Calculated properties

Hf3RhPd2Al3, film with its surfaces parallel to the (10-10) planes, film thickness ~12 Å, plane indexed on the ordered lattice, Pt replacing the outermost Pd atoms / DFT (PBEsol) / average DOS within approximately ±0.2 eV of the Fermi level 0.714 states/eV per atom
Ca3Mg4La(110) slab in P4/mmm, 8.3-Å-thick slab / DFT (PBEsol) / surface energy γ 0.7 J/m^2
Ru2PtGa3(110) slab in P4/mmm, 8.6-Å-thick slab / r²SCAN+rVV10+SOC / vacuum work function 5.0 eV
PtSSe in R-3m, atomically thin sheet, 1-layer / optB88-vdW (remark: doubtful) / IP 5.6 eV
LuIn5C3At6 in P31m / rev-vdW-DF2 / average DOS within approximately ±0.4 eV of the Fermi level 0.336 states/eV per atom / excess enthalpy over a mechanical mixture of P-3m1 Lu2CAt2 and P-3m1 In2CAt2 -2.436 meV/atom
ScMnSi(100) slab in P4/nmm, 7.5-Å-thick slab / DFT (r2SCAN) (remark: doubtful) / vacuum work function 3.8 eV
GaAlSe3 in C2/m, sheet, 1 layer / r²SCAN+D3(BJ) / calculated lowest direct bandgap 2.188 eV
Zr2CS MAX phase(11-20) slab in P6_3/mmc, 8.5-Å-thick slab / DFT (PBEsol) / surface energy γ 2.5 J/m^2
ordered Cd0.75Hg0.25Se in Amm2 / MS2 / formation energy -0.5 eV per atom
Mn3Fe3Ge2 in P-6m2 / hybrid DFT (HSE06) (remark: doubtful: the cells may be in different spin or electronic states, so their differences needn't come from the stated change) / average DOS within approximately ±0.4 eV of the Fermi level 0.343 states/eV per atom / spin polarization P close to the Fermi level -26.89 % / largest atomic spin magnetic moment 3.902 μB
AgAt in F-43m / DFT (r2SCAN) / cell volume per atom 39 Å3/atom
Rh3Sn(111) slab in Pm-3m, 6.8-Å-thick slab / PBEsol+DMFT / largest screened d-shell local moment in the paramagnetic phase 0.134 μB / largest instantaneous d-shell magnetic moment 1.248 μB / quasiparticle mass enhancement 1/Z 1.222
zinc-blende BAs, Li_B, 1 of 27 replaced / GFN1-xTB (tight binding) / calculated widest gap in the density of states around E_F 0.975 eV / calculated HOMO-LUMO energy gap ΔE_HL 0.000 eV; vs observed: undoped BAs (cubic (zinc blende), F-43m): band gap = 1.82 eV (single crystal, 300 K, UV-visible absorption)
Sn4SeS4 in I4/m / PBEsol+D3(BJ) / average DOS within approximately ±0.4 eV of the Fermi level 0.411 states/eV per atom
Ti3Fe5RuGe3 in Imm2 / PET-OMat-S+D3(BJ) (machine-learned potential) / cell volume per atom 12 Å3/atom
RbCl2 in I4/mmm, neutral Ar_i, 30-atom simulation cell, Rb-rich chemical potentials / DFT (r2SCAN) / formation energy E_f 0.1 eV